## CdS in P6$_{3}$/mmc, +3% (11-20) biaxial strain
GGA-PBE results
lattice constant a: 3.939 Å
lattice constant c: 6.667 Å
density: 5.526 g/cm³
mean distance to the nearest neighbour: 2.755 Å
shortest distance from Cd to its first shell of neighbours: 2.755 Å
longest distance from Cd to its first shell of neighbours: 2.867 Å
experiment: unstrained CdS (greenockite, hexagonal, P63mc): density 4.82 g/cm³

## BaSrTi$_{2}$O$_{6}$ in Pm, +0.8% (100) biaxial strain
GGA-PBEsol results
lattice constant a: 3.924 Å
lattice constant b: 3.962 Å
lattice constant c: 7.976 Å
density: 5.580 g/cm³
mean distance to the nearest neighbour: 2.069 Å
shortest distance from Ti to its first shell of neighbours: 1.835 Å

## Zn$_{8}$S$_{7}$Se in Pm, +3% [010] uniaxial strain
GGA-PBE results
lattice constant a: 6.627 Å
lattice constant b: 3.988 Å
lattice constant c: 12.63 Å
density: 4.111 g/cm³
mean distance to the nearest neighbour: 2.367 Å
shortest distance from S to its first shell of neighbours: 2.342 Å

## TaNb$_{4}$N$_{5}$ in P-6m2, -1.2% (11-20) biaxial strain
r²SCAN results
lattice constant a: 2.929 Å
lattice constant c: 14.22 Å
density: 9.686 g/cm³
mean distance to the nearest neighbour: 2.205 Å
shortest distance from Ta to its first shell of neighbours: 2.202 Å
longest distance from Ta to its first shell of neighbours: 2.217 Å

## monoclinic Cd₂SeSO₈ in Pm, biaxially strained by -1% in the (001) plane
GGA-PBE results
lattice constant a: 4.942 Å
lattice constant b: 6.545 Å
lattice constant c: 5.064 Å
density: 4.705 g/cm³
mean distance to the nearest neighbour: 1.697 Å
shortest distance from O to its first shell of neighbours: 1.472 Å

## Sr6GaN5 in P63/mcm, +1% biaxial strain in the (0001) plane
GGA-PBEsol results
lattice constant a: 6.697 Å
lattice constant c: 12.85 Å
density: 4.430 g/cm³
mean distance to the nearest neighbour: 2.353 Å
shortest distance from Sr to its first shell of neighbours: 2.579 Å
longest distance from Sr to its first shell of neighbours: 2.622 Å
experiment: unstrained Sr6GaN5 (P63/mcm): a = 6.667, c = 13 Å (173 K, diffraction)

## Sr$_{2}$TiSnO$_{6}$ in I4/m, +1.5% [001] uniaxial strain
GGA-PBEsol results
lattice constant a: 5.560 Å
lattice constant c: 8.150 Å
density: 5.771 g/cm³
mean distance to the nearest neighbour: 2.096 Å
shortest distance from Ti to its first shell of neighbours: 1.947 Å
longest distance from Ti to its first shell of neighbours: 1.989 Å

## PtCu in Pm-3m, at 12 GPa
r²SCAN results
lattice constant a: 2.946 Å
density: 16.80 g/cm³
mean distance to the nearest neighbour: 2.551 Å
shortest distance from Pt to another atom: 2.551 Å
experiment: PtCu (hongshiite, R-3m) at ambient pressure: density 15.63 g/cm³

## Cu2FeSn in Amm2
GGA-PBE results
lattice constant a: 4.399 Å
lattice constant b: 5.417 Å
lattice constant c: 9.655 Å
density: 8.710 g/cm³
mean distance to the nearest neighbour: 2.612 Å
shortest distance from Cu to its first shell of neighbours: 2.525 Å

## Bi$_{4}$Sb$_{2}$STe$_{8}$ in C2/m
r2SCAN+rVV10 results
lattice constant a: 20.87 Å
lattice constant b: 4.309 Å
lattice constant c: 14.34 Å
density: 7.094 g/cm³
mean distance to the nearest neighbour: 3.028 Å
β of the conventional cell: 129.3 °

## GeSi2 in Imm2, +0.8% biaxial strain in the (001) plane
GGA-PBEsol results
lattice constant a: 3.928 Å
lattice constant b: 11.77 Å
lattice constant c: 5.462 Å
density: 3.389 g/cm³
mean distance to the nearest neighbour: 2.375 Å
shortest distance from Si to its first shell of neighbours: 2.358 Å

## Ge$_{5}$Si$_{3}$ in P3m1
GGA-PBE results
lattice constant a: 3.986 Å
lattice constant c: 13.08 Å
density: 4.127 g/cm³
mean distance to the nearest neighbour: 2.427 Å

## NbOSe in Cmmm
GGA-PBEsol results
lattice constant a: 6.689 Å
lattice constant b: 9.091 Å
lattice constant c: 3.209 Å
density: 6.394 g/cm³
mean distance to the nearest neighbour: 2.217 Å

## SnGeO$_{2}$S$_{2}$ in Cmmm, at 16 GPa
GGA-PBE results
lattice constant a: 6.353 Å
lattice constant b: 7.987 Å
lattice constant c: 3.344 Å
density: 5.626 g/cm³
mean distance to the nearest neighbour: 2.066 Å
shortest distance from Ge to its first shell of neighbours: 1.919 Å

## θ-Al$_{2}$O$_{3}$ in C2/m, -1.5% (001) biaxial strain
GGA-PBEsol results
lattice constant a: 11.63 Å
lattice constant b: 2.875 Å
lattice constant c: 5.685 Å
density: 3.670 g/cm³
mean distance to the nearest neighbour: 1.783 Å
shortest distance from Al to its first shell of neighbours: 1.751 Å
experiment: Al2O3 (C2/m): a = 11.795, b = 2.91, c = 5.621 Å (powder, diffraction structure refinement, on the paper's own axes); unstrained Al2O3 (θ, C2/m): density 3.56 g/cm³ (293 K)

## YSc in P-6m2, +1.5% [0001] uniaxial strain
GGA-PBEsol results
lattice constant a: 3.435 Å
lattice constant c: 5.397 Å
density: 4.029 g/cm³
mean distance to the nearest neighbour: 3.349 Å
shortest distance from Sc to its first shell of neighbours: 3.349 Å
longest distance from Sc to its first shell of neighbours: 3.435 Å

## A15 V$_{3}$Ga in Pm-3n
GGA-PBE results
lattice constant a: 4.787 Å
density: 6.738 g/cm³
mean distance to the nearest neighbour: 2.464 Å
experiment: a = 4.82 Å (A15), density 6.6 g/cm³ (A15 (Cr3Si type))

## Cd$_{5}$ZnS$_{6}$ in P3m1
GGA-PBEsol results
lattice constant a: 4.059 Å
lattice constant c: 19.99 Å
density: 4.773 g/cm³
mean distance to the nearest neighbour: 2.469 Å
shortest distance from S to its first shell of neighbours: 2.323 Å
longest distance from S to its first shell of neighbours: 2.525 Å

## Mo$_{2}$S$_{3}$Se in P2$_{1}$/m, +0.5% [010] uniaxial strain
PBE+D3(BJ) results
lattice constant a: 5.496 Å
lattice constant b: 3.195 Å
lattice constant c: 12.28 Å
density: 5.655 g/cm³
mean distance to the nearest neighbour: 2.419 Å
shortest distance from Se to its first shell of neighbours: 2.519 Å

## TaRuIrCo in Pmmm
GGA-PBEsol results
lattice constant a: 3.761 Å
lattice constant b: 3.772 Å
lattice constant c: 3.823 Å
density: 16.33 g/cm³
mean distance to the nearest neighbour: 2.663 Å

## CrSbO$_{3}$ in R3c
PBE+U results
lattice constant a: 5.613 Å
lattice constant c: 14.14 Å

## LiNbO$_{3}$ in Pna2$_{1}$, +2.4% (001) biaxial strain
GGA-PBEsol results
lattice constant a: 5.510 Å
lattice constant b: 5.262 Å
lattice constant c: 7.486 Å
density: 4.524 g/cm³
mean distance to the nearest neighbour: 1.934 Å
shortest distance from Li to its first shell of neighbours: 2.023 Å
experiment: unstrained LiNbO3 (trigonal 3m, R3c): density 4.64 g/cm³ (single crystal)

## AlGa$_{3}$Sb$_{4}$ in P-43m
GGA-PBEsol results
lattice constant a: 6.127 Å
density: 5.220 g/cm³
mean distance to the nearest neighbour: 2.652 Å

## Li4TiV3O10 in P-4m2
PBE+U results
lattice constant a: 6.720 Å
lattice constant c: 4.565 Å

## MnP-type CrP in Pnma, -1.5% (100) biaxial strain
GGA-PBE results
lattice constant a: 5.392 Å
lattice constant b: 3.017 Å
lattice constant c: 5.853 Å
density: 5.788 g/cm³
mean distance to the nearest neighbour: 2.302 Å
shortest distance from Cr to its first shell of neighbours: 2.302 Å
experiment: CrP (Pnma): a = 5.36, b = 3.11, c = 6.02 Å (on the paper's own axes); unstrained CrP (MnP type, Pnma): density 5.46 g/cm³ (powder, direct density measurement)

## HfSnZr$_{2}$Te$_{8}$, 2D slab
GGA-PBE results
lattice constant a: 8.113 Å
lattice constant b: 14.07 Å
mean distance to the nearest neighbour: 2.914 Å
height between the outermost atoms: 3.554 Å

## β-Y$_{2}$Si$_{2}$O$_{7}$, +0.75% (100) biaxial strain
GGA-PBEsol results
lattice constant a: 6.819 Å
lattice constant b: 9.033 Å
lattice constant c: 4.776 Å
density: 3.996 g/cm³
mean distance to the nearest neighbour: 1.749 Å
shortest distance from O to its first shell of neighbours: 1.636 Å
experiment: Y2Si2O7 (C2/m): a = 6.873, b = 8.97, c = 4.718 Å (298 K, on the paper's own axes); unstrained Y2Si2O7 (keiviite, monoclinic, thortveitite group, C2/m): density 4.05 g/cm³

## sinoite (Si$_{2}$N$_{2}$O), -1.2% [010] uniaxial strain
GGA-PBE results
lattice constant a: 8.992 Å
lattice constant b: 5.481 Å
lattice constant c: 4.899 Å
density: 2.756 g/cm³
mean distance to the nearest neighbour: 1.677 Å
shortest distance from N to its first shell of neighbours: 1.733 Å
experiment: Si2N2O (Cmc21): a = 8.871, b = 5.491, c = 4.85 Å (diffraction, on the paper's own axes); unstrained Si2N2O (Cmc21): density 2.8 g/cm³ (theoretical (fully dense) density)

## LiAg$_{3}$Rh$_{2}$O$_{6}$ in C2/m
GGA-PBE results
lattice constant a: 5.298 Å
lattice constant b: 9.163 Å
lattice constant c: 6.536 Å
density: 6.878 g/cm³
mean distance to the nearest neighbour: 2.040 Å
β of the conventional cell: 105.8 °

## Heusler MnNi$_{2}$Sb in Fm-3m
GGA-PBEsol results
lattice constant a: 5.969 Å
density: 9.185 g/cm³
mean distance to the nearest neighbour: 2.585 Å
experiment: a = 6.001 Å

## RbCr$_{2}$Mn$_{2}$O$_{8}$ in C2/m
PBE+U results
lattice constant a: 14.00 Å
lattice constant b: 2.994 Å
lattice constant c: 9.790 Å
β of the conventional cell: 133.3 °

## GeBi4Te7 in P-3m1, at 4 GPa
rev-vdW-DF2 results
lattice constant a: 4.280 Å
lattice constant c: 23.13 Å
density: 8.155 g/cm³
mean distance to the nearest neighbour: 3.028 Å
experiment: GeBi4Te7 (hexagonal, P-3m1) at ambient pressure: a = 4.352 Å; GeBi4Te7 (trigonal, P-3m1) at ambient pressure: density 7.638 g/cm³ (calculated from X-ray cell)